## Ag-Cu-Ni-Sn compound AgCuNiSn [Pmn21, no. 31]
GGA-PBE results
a: 4.455 Å
unit cell dimension b: 4.646 Å
c: 5.980 Å
density ρ: 9.361 g cm⁻³
avg. NN distance rNN: 2.681 Å

## MoWCO [P3m1, no. 156]
GGA-PBE results
lowest zone-center optical phonon frequency (negative if imaginary): 87.95 cm-1

## wurtzite GaP
GGA-PBE results
remark: without LO-TO splitting
highest phonon wavenumber at q = 0 (without LO–TO splitting): 354 cm-1
measured: GaP (zincblende, F-43m): highest zone-centre phonon 365 cm⁻¹ (quoted experimental phonon frequency)

## Rb3PBr6 [Fm-3m, no. 225]
vdW-DF-cx results
volume: 36.3 Å³ per atom

## Co-Pt-Al compound CoPtAl2 [Fm-3m, no. 225], on the lattice of CoNiAl2
MACE-MPA-0 (machine-learned potential) results
longitudinal sound velocity vl (polycrystalline): 6.386 km/s
transverse acoustic velocity vT in polycrystalline form: 2.916 km/s
Debye temperature (elastic): 429.7 K

## BiSb3Te6, sheet
HSE06@PBE results
calculated direct band gap: 1.325 eV

## MnCoPtPd [Pmm2], -1.5% uniaxial strain along [100]
GGA-PBE results
maximum distance from Mn to its first-shell neighbors: 2.784 Å
average lateral strain: 0.398 %

## Ca2Cr2BO7 [P-421m, no. 113]
PBE+U results
volume: 12.5 Å³ per atom